[GGA-PBEsol] spinel Ni2CoS4, -2.4% (001) biaxial strain: theoretical band-gap energy = 0.0 eV [observed: unstrained Ni2CoS4 (spinel, Fd-3m): band gap 0 eV (metallic, no gap)]
[WC] cobalt pentlandite (Co9S8), +2% (001) biaxial strain: theoretical band-gap energy = 0.0 eV [observed: unstrained Co9S8 (Fm-3m): band gap 0 eV (metallic, no gap)]
[GLLB-SC] wurtzite lithium iodide, -2.25% (0001) biaxial strain: theoretical band-gap energy = 7.3 eV [observed: LiI (P63mc): optical gap 6.12 eV (film, exciton spectrum)]
[SCAN] Re2W2S5Se3 (P3m1): theoretical band-gap energy = 0.0 eV
[GGA-PBEsol] CaIn2Si2 (P4mm), +3% biaxial strain in the (001) plane, other dimensions held: theoretical band-gap energy = 0.0 eV
[GGA-PBEsol] VSnS3Se (P3m1): theoretical band-gap energy = 0.0 eV
[HSE06@PBE] Rh2O3(II)-type indium oxide: theoretical band-gap energy = 2.4 eV [observed: In2O3 (cubic, Ia-3): band gap 2.8 eV]
[PBE0] Be4Te3Se (P-43m): theoretical band-gap energy = 3.4 eV